{"formula": "thiourea (CH4N2S)", "sg": "Pnma", "case": "at 4 GPa", "xc": "DD-r2SCANH", "calculated smallest direct gap [eV]": 5.471}
{"formula": "LiCd2InSe4", "sg": "I-42m", "case": "+1.5% biaxial strain in the (001) plane", "xc": "HSE06", "calculated smallest direct gap [eV]": 2.041, "hole mass (harmonic mean over directions) [m_e]": 0.445, "energy relative to the unstrained cell [meV/atom]": 1.471, "mean in-plane stress, positive in tension [GPa]": 0.575}
{"formula": "hexagonal lanthanum oxysulphide", "case": "uniaxially strained by -2% along [1-100]", "xc": "LDA", "calculated smallest direct gap [eV]": 3.270}
{"formula": "KTlGe₂H₆", "sg": "Pm", "xc": "LDA", "calculated smallest direct gap [eV]": 1.721}
{"formula": "Al₇As₄Sb₃", "sg": "R3", "case": "uniaxially strained by +1.6% along [0001]", "xc": "HSE06", "calculated smallest direct gap [eV]": 2.255, "hole mass (harmonic mean over directions) [m_e]": 0.240, "energy relative to the unstrained cell [meV/atom]": 2.399, "uniaxial stress, positive in tension [GPa]": 1.884}
{"formula": "KAsHf2O6", "sg": "Amm2", "xc": "PBEsol", "calculated smallest direct gap [eV]": 3.709}
{"formula": "C₁₀H₂₀MgO₁₂", "sg": "P-1", "case": "at 0.5 gigapascals", "xc": "rVV10", "calculated smallest direct gap [eV]": 2.972}
{"formula": "Ba₂SbTaO₆", "sg": "C2/m", "xc": "B3LYP", "calculated smallest direct gap [eV]": 3.158}
{"formula": "CH₄N₂Se", "sg": "P4/nmm", "case": "at 1 gigapascals", "xc": "HSE06+D3", "calculated smallest direct gap [eV]": 4.782, "hole mass (harmonic mean over directions) [m_e]": 1.589}
{"formula": "β′-molybdic anhydride", "case": "at 4.5 gigapascals", "experimental value": "MoO3 (orthorhombic alpha-MoO3, Pnma): smallest direct gap = 3.2 eV (nanostructure, diffuse reflectance spectroscopy)", "xc": "HSE12", "calculated smallest direct gap [eV]": 3.541}
{"formula": "cesium silicofluoride", "sg": "Fm-3m", "xc": "r2SCAN", "calculated smallest direct gap [eV]": 8.093}
{"formula": "elemental fluorine", "sg": "Fmmm", "case": "at 2 gigapascals", "xc": "LDA", "calculated smallest direct gap [eV]": 0.914}
{"formula": "Na₃Ag₃As₂", "sg": "R-3m", "case": "uniaxially strained by +1.2% along [1-100]", "xc": "TASK", "calculated smallest direct gap [eV]": 1.382}
{"formula": "krypton", "sg": "Im-3m", "experimental value": "Kr (solid, Fm-3m): band gap = 11.7 eV (from Wannier series limit, n=2 and 3 lines, optical exciton series)", "xc": "DSH", "calculated smallest direct gap [eV]": 12.47}
{"formula": "K₂TlPO₄", "sg": "Imm2", "case": "(001) biaxial strain, ε = -1.5%", "xc": "DD-RSH-CAM", "calculated smallest direct gap [eV]": 6.679}
{"formula": "C₅FeO₅", "sg": "C2/c", "case": "(100) biaxial strain, ε = +2.4%", "xc": "HSE06+D3", "calculated smallest direct gap [eV]": 4.963}
{"formula": "PbMgF₄", "sg": "Cmcm", "xc": "PBEsol", "calculated smallest direct gap [eV]": 4.965}
{"formula": "In4Al3N7", "sg": "R3m", "xc": "mBEEF", "calculated smallest direct gap [eV]": 1.737}
{"formula": "InGaAl₂P₄", "sg": "R3m", "xc": "HSE06", "calculated smallest direct gap [eV]": 2.158}
{"formula": "C₅H₄N₂O₃S₂", "sg": "P-1", "case": "at 2 gigapascals", "xc": "HSEsol", "calculated smallest direct gap [eV]": 3.205}
{"formula": "Ca₄HfPtO₈", "sg": "P2/m", "xc": "rSCAN", "calculated smallest direct gap [eV]": 1.799}
{"formula": "Rb4AgI5", "sg": "Immm", "xc": "TPSSh", "calculated smallest direct gap [eV]": 3.318}
{"formula": "AgCuAl₂S₄", "sg": "I-42m", "case": "at 10 gigapascals", "xc": "LDA", "calculated smallest direct gap [eV]": 1.915}
{"formula": "Be₂CuScTe₄", "sg": "I-42m", "xc": "PBEsol", "calculated smallest direct gap [eV]": 1.440}